DFT results

KAuCdS2 (space group P2/c), +0.5% uniaxial strain along [100] by r2SCAN => V/N 26 Å^3/atom
Rh2TiGe (space group Fm-3m) by SevenNet-0 (machine-learned potential) => V/N 15 Å^3/atom
MnFe4Co2Pd intermetallic (space group P42/mmc, no. 131) by PBEsol => V/N 12 Å^3/atom
barium arsenide BaAs3 (space group C2/m, no. 12), uniaxial [001] strain of -2% by PBEsol => V/N 26 Å^3/atom
AuPdIn2 intermetallic (space group P3m1, no. 156) by PBEsol => V/N 20 Å^3/atom
MnCo4In3 intermetallic (space group R-3m, no. 166), ε_biax = +1.5% in the (0001) plane by PBEsol => V/N 14 Å^3/atom
Sn3GeSi10 (space group R3m) by r2SCAN => V/N 23 Å^3/atom
CaTiIrAl intermetallic (space group P4/nmm, no. 129) by PET-OMAD-S (machine-learned potential) => V/N 17 Å^3/atom
yttrium molybdenum oxide Y2Mo2O7 (space group Fd-3m, no. 227), under an applied pressure of 10 GPa by r2SCAN => V/N 12 Å^3/atom [experiment: Y2Mo2O7 (Fd-3m) at ambient pressure: volume 12.17 Å³/atom (diffraction)]
platinum aluminum silicide Pt12AlSi3 (space group P4/mmm, no. 123) by PBEsol => V/N 14 Å^3/atom
strontium bromide (space group R-3m, no. 166) by BEEF-vdW => V/N 40 Å^3/atom [experiment: SrBr2 (P4/n): volume 32.08 Å³/atom (diffraction)]
SC16 GaAs (space group Pa-3), -4.5% uniaxial strain along [111] by N12 => V/N 20 Å^3/atom [experiment: unstrained GaAs (F-43m): volume 22.59 Å³/atom (diffraction)]
Hf2SiNi4Ge4 (space group Immm, no. 71) by HISS => V/N 15 Å^3/atom
PtNi4 intermetallic (space group I4/mmm, no. 139), collinear AFM, moments changing sign from one (100) plane to the next by PBEsol (remark: doubtful: a label or description may not fit the structure that was computed) => V/N 11 Å^3/atom
Sc2SbSe (space group R-3m, no. 166), ε_biax = -1.2% in the (11-20) plane by PBEsol => V/N 22 Å^3/atom
silver bismuth telluride (space group R-3m, no. 166), starting from the R-3m structure by r²SCAN+rVV10 => V/N 29 Å^3/atom [experiment: AgBiTe2 (P-3m1): volume 29.89 Å³/atom (diffraction)]
monoclinic barium bismuthate (space group C2/m, no. 12) by PBEsol => V/N 16 Å^3/atom [experiment: volume 16.35 Å³/atom (diffraction)]
HfCo8 intermetallic (space group I4/mmm, no. 139) by r2SCAN => V/N 12 Å^3/atom
WAlO4 (space group Cmmm), +0.75% biaxial strain in the (001) plane by r2SCAN => V/N 10 Å^3/atom [experiment: unstrained WAlO4 (C2/m): volume 9.78 Å³/atom (diffraction)]
LiAcFeH6 (space group P3m1), -0.5% uniaxial strain along [0001] by r2SCAN => V/N 10 Å^3/atom
ordered Cd0.2Hg0.8Se0.2Te0.8 (space group Imm2, no. 44) by PET-OMat-S (machine-learned potential) => V/N 35 Å^3/atom
Ba2CoCuN2 (space group Pmmm) by PBEsol => V/N 18 Å^3/atom
C5H4N2O3Se2 (space group P-1, no. 2), under an applied pressure of 2 GPa by r²SCAN+D4 => V/N 11 Å^3/atom
γ′-Co3Nb, uniaxial [001] strain of -0.8% by r2SCAN => V/N 12 Å^3/atom